Calculated properties

Q: What does hybrid DFT (HSE06) give for ordered Ga0.6Al0.4Bi (C2)?
A: The mean density of states in a window of roughly ±0.4 eV centred on E_F is 0.039 states/eV per atom.

Q: What does DFT (PBEsol) give for Ba2BiSbO6 (R-3) (-1% isotropic strain within the (0001) plane)?
A: The energy difference ΔE with respect to the unstrained lattice is 2.122 meV atom⁻¹ and the mean biaxial stress (tension positive) is -2.180 GPa.

Task: estimate the DFT (LDA) result for KBe2BO3F2 (R32).
Answer: calculated energy gap 6.00 eV
Measurements on it find an optical gap of 8.43 eV (UV absorption edge).

Task: estimate the PET-MAD-S 1.6 (machine-learned potential) result for HfZr4Zn (P4/mmm).
Answer: lowest Γ-point phonon frequency excluding acoustic modes (imaginary reported as negative) 68.79 cm^-1

Q: What does DFT (PBEsol) give for HfSc2Cu3Al6 (C2/m)?
A: The bulk modulus is 107 GPa.

Q: What does hybrid DFT (HSE06) give for ordered CaSe0.8Te0.2 (I4/m) (-1% isotropic strain within the (001) plane)?
A: The calculated energy gap is 2.79 eV.

Task: estimate the DFT (LDA) result for CsRbCaCl4 (I4mm) (-1.2% biaxial strain in the (001) plane).
Answer: volume per atom 30.6 Å^3/atom

Task: estimate the hybrid DFT (HSE06) result for MgCd2HgTe4 (Pm) (at 6 GPa).
Answer: calculated energy gap 1.60 eV

Q: What does r2SCAN+D3(BJ)-ATM give for Mg3Y2O6 (R3m)?
A: The calculated energy gap is 2.75 eV.

Q: What does r2SCAN+D3(BJ)-ATM give for MgGeSb2 (I-42d)?
A: The calculated E_g^dir is 0.763 eV.

Q: What does GFN1-xTB (tight binding) give for ordered AlP0.75Sb0.25 (P3m1) (at the lattice parameters of Ga4P3Sb) (remark: without LO-TO splitting)?
A: The top zone-centre optical mode is 400 cm^-1.

Q: What does DFT (PBEsol) give for MgHgZn2Se4 (P-4m2) (-4.5% biaxial strain in the (001) plane, other dimensions held) (remark: without LO-TO splitting)?
A: The top zone-centre optical mode is 360 cm^-1.

Task: estimate the DFT (r2SCAN) result for SrLaAg2Ge2 (P-3m1) (remark: without LO-TO splitting).
Answer: top zone-centre optical mode 188 cm^-1

Task: estimate the rev-vdW-DF2 result for diyttrium triselenide (R-3m).
Answer: calculated energy gap 1.64 eV

Task: estimate the optPBE-vdW result for Ti3TaZn2 (P-3m1).
Answer: mean density of states in a window of roughly ±0.2 eV centred on E_F 1.314 states/eV per atom

Q: What does SCAN give for Ba2LaFeO6 (Fm-3m) (remark: not the ground state)?
A: The volume per atom is 14.7 Å^3/atom.